formula  space group  experiment  method  volume per atom [A^3/atom]
nickel disulfide  P2₁/c  NiS2 (Pa-3): volume = 15.32 Å³/atom (295 K, diffraction)  r2SCAN+rVV10  16.5
IrRh₄Cu₂  Imm2  -  DFT-r2SCAN  13.3